Computed values

Q: What does GGA-PBE give for In2PSb(11-20) surface in R-3m, No. 166 (4.0 Å slab)?
A: The surface energy is 0.36 J/m2.

Q: What does LDA give for a neutral Ni vacancy in NiCo2S4 in I41/amd (28-atom cell)?
A: The density of states within about 0.4 eV of the Fermi level is 0.582 states/eV per atom.

Q: What does GGA-PBEsol give for a Se_Te[0] center in Cd3SeTe2 in C2, No. 5 (24 atoms/cell) (remark: doubtful: the average over energy may be far from the value at the Fermi level itself, and can even change the other way)?
A: The density of states within about 0.4 eV of the Fermi level is 0.016 states/eV per atom.

Q: What does GGA-PBE give for O5Ta2(010) surface in Cmmm, No. 65 (6.5 Å slab) (remark: doubtful: it includes the strain energy of another functional's geometry)?
A: The surface energy is 0.64 J/m2.

Q: What does GGA-PBEsol give for V substituting for Ti in RbKTiCl6 in F-43m (1 in 4)?
A: The net spin moment of the cell is 1 μB and the largest spin moment on one atom is 0.970 μB.

Q: What does GGA-PBEsol give for C2GaV(11-20) surface in P6_3mc, No. 186 (4.9 Å slab)?
A: The work function is 4.22 eV.

Task: estimate the r²SCAN result for the (100) surface of LiC in Immm (9.1 Å film).
Answer: ionization energy 6.24 eV

Task: estimate the GGA-PBEsol result for the (100) surface of Li2CaGeO4 in I-42m (5.1 Å film).
Answer: mean distance to the nearest neighbour 1.859 Å, distance between the film's outermost nuclei 4.486 Å and shortest distance between two atoms 1.743 Å

Task: estimate the r²SCAN result for Ge substituting for As (site 1 of 3) in Ga2PAs in Pm (1 in 6).
Answer: calculated widest gap near the Fermi level 1.079 eV and calculated gap between filled and empty levels 0.000 eV
Experiment gives undoped Ga2PAs (alloy, F-43m) a band gap of 2.0 eV (300 K).

Q: What does PET-OMat-S (machine-learned potential) give for the (010) surface of IrNiGeSi in Pmc21 (17.8 Å film)?
A: The surface energy is 2.30 J/m2.

Task: estimate the r²SCAN+D3(BJ) result for Ge substituting for As in LaOs4As12 in Im-3 (1 in 24).
Answer: density of states within about 0.4 eV of the Fermi level 0.369 states/eV per atom

Q: What does PBE+D3(BJ) give for Bi2Sb2S3TeSe2 in Cm?
A: The energy of formation is -0.30 eV/atom.

Q: What does GGA-PBE give for a H_i[0] center in GeSi3 in P2_1/m, No. 11 (32 atoms/cell)?
A: The largest shift of a host atom is 0.446 Å.

Q: What does GGA-PBEsol give for the (100) surface of Si2CN4 in Aea2 (13.8 Å film)?
A: The electron affinity is 2.92 eV.

Task: estimate the PBE+D3 result for the (11-20) surface of InAlO3 in R3c (5.2 Å film) (remark: doubtful: it includes the strain energy of another functional's geometry).
Answer: surface energy 1.39 J/m2

Q: What does GGA-PBEsol give for a V_Ge[0] center in Ge3N8Si3 in R3, No. 146 (28 atoms/cell)?
A: The net spin moment of the cell is 4 μB and the largest spin moment on one atom is 0.271 μB.